Task: estimate the PBE result for a two-dimensional crystal of W3Se5S.
Answer: theoretical Eg (direct) 1.599 eV

Task: estimate the SCAN result for HfSiC2 (space group P6_3mc, no. 186) (-2.25% biaxial strain in the (0001) plane).
Answer: theoretical Eg (direct) 0.961 eV

Task: estimate the HSE06 result for GeSi5 (space group P3m1, no. 156).
Answer: theoretical Eg (direct) 2.155 eV

Q: What does GW (G₀W₀@PBE) give for B2 rubidium iodide (+1% biaxial strain in the (001) plane)?
A: The theoretical Eg (direct) is 5.736 eV.
Experiment gives unstrained RbI (rocksalt, Fm-3m) a band gap of 6.1 eV.

Q: What does HSE06@PBE give for disodium hydrogen phosphate (space group P2_1, no. 4) (-1% uniaxial strain along [010])?
A: The theoretical Eg (direct) is 6.926 eV.

Q: What does HSE06@PBE give for wurtzite ZnSe (space group P63mc)?
A: The theoretical Eg (direct) is 2.402 eV.
In the lab, ZnSe (P63mc) shows a band gap of 2.8 eV (wurtzite, 0 K, direct).

Task: estimate the HSE03 result for YSc4GaN6 (space group Cm).
Answer: theoretical Eg (direct) 1.358 eV

Task: estimate the HSEsol result for sodium hydroxide (space group R3m, no. 160) (+1.5% shear strain between [0001] and [11-20]).
Answer: theoretical Eg (direct) 5.154 eV

Q: What does GFN1-xTB (tight binding) give for B4N3P (space group R-3m, no. 166) (+4.5% shear strain between [1-100] and [11-20])?
A: The theoretical Eg (direct) is 2.363 eV.

Q: What does GW (G₀W₀@PBE) give for Al2InScN4 (space group P2/m, no. 10)?
A: The theoretical Eg (direct) is 3.196 eV.

Q: What does HSE06@PBE give for Ge2As2Te5 (space group P-3m1, no. 164) (+1% uniaxial strain along [11-20])?
A: The theoretical Eg (direct) is 0.585 eV.

Q: What does HSE06@PBE give for Na4B2O5 (space group C2/c) (+1% biaxial strain in the (100) plane)?
A: The theoretical Eg (direct) is 5.325 eV.

Q: What does LDA give for ScAgF4 (space group P4/mmm, no. 123) (at 8 GPa)?
A: The theoretical Eg (direct) is 1.935 eV.

Q: What does PBEsol give for HfZrSe4 (space group Pmmn)?
A: The theoretical Eg (direct) is 0.200 eV.

Task: estimate the HSE06 result for lead titanate (space group Amm2, no. 38).
Answer: theoretical Eg (direct) 3.476 eV

Task: estimate the HSE06@PBE result for CdMgTe2 (space group P3m1, no. 156) (at 2 GPa).
Answer: theoretical Eg (direct) 2.281 eV